Heusler Fe2CrGa (Fm-3m): calculated and measured properties

### Net moment
| source | value | notes |
|---|---|---|
| experiment | 0.65 μB | saturation moment per atom, L2_1 |
| PBEsol | 0.25 μB/atom | calculated |
| r²SCAN-L | 0.252 μB/atom | calculated |
| r2SCAN | 0 μB/atom | calculated |
| AM05 | 0.251 μB/atom | calculated |

### Volume
| source | value | notes |
|---|---|---|
| experiment | 12.35 Å³/atom | diffraction |
| AM05 | 10.97 Å³/atom | calculated |
| r2SCAN | 12.21 Å³/atom | calculated |
| r²SCAN-L | 11.28 Å³/atom | calculated |
| PBEsol | 11.04 Å³/atom | calculated |
| PET-OMat-S (machine-learned potential) | 11.42 Å³/atom | calculated |